Simulation summary

| Crystal | Symmetry | System | Functional | Remark | Result | experiment |
|---|---|---|---|---|---|---|
| BeCN2 | R-3c, #167 | - | r2SCAN meta-GGA | - | volume 9.8 A^3/atom | - |
| Mn2OS | Pmc2_1, #26 | - | GGA-PBE | - | magnetization M 0.00 μB per atom | - |
| NiAuIn2 | P-3m1, #164 | - | r2SCAN meta-GGA | - | incompressibility 98 GPa | - |
| Hf3NiB2 | Amm2 | - | GGA-PBE | - | D_calc 12.09 g/cm3; E_hull (compound itself excluded from the hull) 94 meV/atom; energy of cohesion 6.66 eV atom⁻¹; DOS at the Fermi level 0.57 per eV per atom | - |
| RbCuF4 | Immm, #71 | - | r2SCAN meta-GGA | - | D_calc 3.77 g/cm3; E_hull (compound itself excluded from the hull) 27 meV/atom; energy of cohesion 3.54 eV atom⁻¹ | - |
| Ba2CoRuO6 | C2/m, #12 | - | r²SCAN+U | - | E_form -2.13 eV atom⁻¹ | - |
| PbFeO3 | Pnma, #62 | - | r²SCAN+U | - | maximum magnetic moment on an individual atom 3.93 μ_B; spontaneous magnetization 0.00 T; magnitude of the spin polarisation P at the Fermi energy 0.0 %; energy change from FM to the most stable non-FM ordering -154 meV per magnetic atom | PbFeO3 (charge-ordered orthorhombic perovskite superstructure, Cmcm): ordered moment 3.8 μB (for Fe, 2 K, neutron powder diffraction) |
| NaCrCl3 | Cc, #9 | transition: Curie | PBE+U fit to orders, mean field | - | MFA Curie temperature from a fit to different magnetic orderings 100 K | - |
| NaLa3ZnO6 | R-3c, #167 | - | r²SCANh | - | calculated VBM–CBM gap 4.30 eV | - |
| Ni3InC | Pm-3m, #221 | no spin | r2SCAN meta-GGA | - | incompressibility 206 GPa | - |
| NaLiCrO4 | Cmcm | - | r2SCAN meta-GGA | - | volume 12.0 A^3/atom | - |
| Li4OsO5 | I4/m, #87 | - | r2SCAN meta-GGA | - | maximum magnetic moment on an individual atom 0.74 μ_B; spontaneous magnetization 0.00 T; energy change from FM to the most stable non-FM ordering -135 meV per magnetic atom | - |
| double perovskite Ba2MgWO6 | Fm-3m | - | r2SCAN meta-GGA | - | D_calc 7.20 g/cm3; energy of cohesion 6.09 eV atom⁻¹ | - |
| Cs2AgVTe4 | Fddd, #70 | - | GGA-PBE | - | volume 41.5 A^3/atom | - |
| Cs2SnSe3 | C2/m, #12 | - | HSE06 hybrid DFT | - | calculated VBM–CBM gap 2.80 eV | - |
| Li4Fe6O11 | C2 | - | HSE06 hybrid DFT | - | maximum magnetic moment on an individual atom 3.73 μ_B; spontaneous magnetization 0.00 T; energy change from FM to the most stable non-FM ordering -295 meV per magnetic atom | - |
| Ba6Ho3AlO12 | P2/c | - | HSE06 hybrid DFT | 4f moments left out | magnetization M 0.00 μB per atom | - |
| Fe3IrP8 | P2/m, #10 | - | r2SCAN meta-GGA | the magnetic order is undecided | maximum magnetic moment on an individual atom 0.60 μ_B; spontaneous magnetization 0.07 T; magnitude of the spin polarisation P at the Fermi energy 52 %; energy change from FM to the most stable non-FM ordering 0.0 meV per magnetic atom | - |
| Ca5As3 | I4/mcm | - | GGA-PBE | - | D_calc 3.27 g/cm3; E_hull (compound itself excluded from the hull) 50 meV/atom; energy of cohesion 3.37 eV atom⁻¹; DOS at the Fermi level 0.06 per eV per atom | Ca5As3 (Mn5Si3 type, P63/mcm): density 3.42 g/cm³ (X-ray density, X-ray diffraction) |
| TlAgSe | Pnma | - | GGA-PBE | - | E_form -0.24 eV atom⁻¹ | formation enthalpy -74.3 kJ/mol (298 K, EMF) |
| Rb2AgHgF6 | I4/m, #87 | - | r2SCAN meta-GGA | - | magnetization M 0.10 μB per atom | - |
| PbGa2Te4 | I422, #97 | - | r2SCAN meta-GGA | - | E_form -0.40 eV atom⁻¹ | - |
| Lu2Se3 | Cmcm | - | r2SCAN meta-GGA | - | volume 24.5 A^3/atom | - |
| MnS·H2O | Pmmn, #59 | - | r²SCAN+rVV10 | - | volume 12.4 A^3/atom | - |